According to PBE, F3 Hg1 Y1 (space group Pm-3m) has a cell volume per atom of 18.1 Å^3/atom.
Experimentally, InSb (F-43m) has a volume of 33.85 Å³/atom (diffraction). According to r2SCAN, zinc-blende indium antimonide has a cell volume per atom of 35.2 Å^3/atom.
At the r2SCAN level, sodium lutetium fluoride (space group P1) shows a cell volume per atom of 11.6 Å^3/atom.
Measurements on TaB2 (P6/mmm) find a volume of 8.98 Å³/atom (diffraction). According to r2SCAN, tantalum diboride (space group R-3m) has a cell volume per atom of 9.4 Å^3/atom.
According to r2SCAN+rVV10, Ba1 Li1 P1 (space group P63/mmc) has a cell volume per atom of 25.4 Å^3/atom.
At the PBE level, B2 Na1 Pd2 (space group Fddd) shows a cell volume per atom of 15.0 Å^3/atom.
According to r2SCAN, Ba2 Ga1 H1 Sn3 (space group P3m1) has a cell volume per atom of 29.3 Å^3/atom.
According to r2SCAN+U, SrCa3MnO5 (space group Cm) has a cell volume per atom of 13.9 Å^3/atom.
According to PBE, Rh2 Sc7 Y1 (space group Pc) has a cell volume per atom of 23.0 Å^3/atom.
Experimentally, VOF3 (P21/c) has a volume of 13.02 Å³/atom (183 K, diffraction). At the r2SCAN+D4 level, vanadium oxytrifluoride (space group Cmcm) shows a cell volume per atom of 11.6 Å^3/atom.
At the r2SCAN level, La1 Pt4 Si1 (space group P6/mmm) shows a cell volume per atom of 18.2 Å^3/atom.
At the PBE level, Ce2LuIr3Sb3 (space group I-4m2) shows a cell volume per atom of 24.0 Å^3/atom.